First-principles data

PBEsol run on chalcopyrite MgSiN2 (I-42d, #122), -2.4% biaxial strain parallel to (001) finished: cell volume per atom = 10 Å3/atom
PET-OMat-S (machine-learned potential) run on Ir6LiAl5 (Cmmm), +1.5% uniaxial strain along [001] finished: cell volume per atom = 14 Å3/atom
rMS-RPBEl run on Ti3AuIn2 (P4/mmm, #123), +1.5% biaxial strain parallel to (001) finished: cell volume per atom = 19 Å3/atom
r2SCAN run on beta-Zr (Im-3m, #229) finished: cell volume per atom = 23 Å3/atom [experimental value: volume = 23.72 Å³/atom (diffraction)]
PET-OMat-S (machine-learned potential) run on Ce2Pt4ZnSn3 (P-4m2, #115), -2.25% biaxial strain parallel to (110) finished: cell volume per atom = 22 Å3/atom
HSE06 run on Zn6S2Te3Se (P1, #1), at a pressure of 1 GPa finished: cell volume per atom = 24 Å3/atom
HSE06+D3 run on C8H18As2O4 (C2/m, #12), at a pressure of 2 GPa finished: cell volume per atom = 9 Å3/atom
rev-vdW-DF2 run on W2SnS6 (P3m1, #156), -3% biaxial strain parallel to (0001) finished: cell volume per atom = 19 Å3/atom
BEEF-vdW run on BaNiPb3 (I4mm) finished: cell volume per atom = 30 Å3/atom
r2SCAN run on Ti3Cu5Al2 (P4/mmm) finished: cell volume per atom = 14 Å3/atom
r2SCAN run on Zr5Se4 (I4/m, #87) finished: cell volume per atom = 22 Å3/atom
PBEsol run on Pb2Hg2S3Te (R3m, #160) finished: cell volume per atom = 31 Å3/atom